r2SCAN+D4 predicts that 2H-SiC [P63mc] (+2.4% biaxial strain in the (11-20) plane) has a lowest optical phonon at the zone centre (negative if imaginary) of 268.5 cm⁻¹, a mean electronic relative permittivity of 6.708 and a long-wavelength refractive index (mean over directions) of 2.590. As measured, unstrained SiC (2H, P63mc) has a refractive index of 2.6686 (at 500 nm). As measured, unstrained SiC (P63mc) has an electronic permittivity of 6.84 (along c, long-wavelength limit of Cauchy fit to measured indices).
LDA gives Cd3MgSTe3 [P3m1, no. 156] a volume of 30.8 Å³ per atom.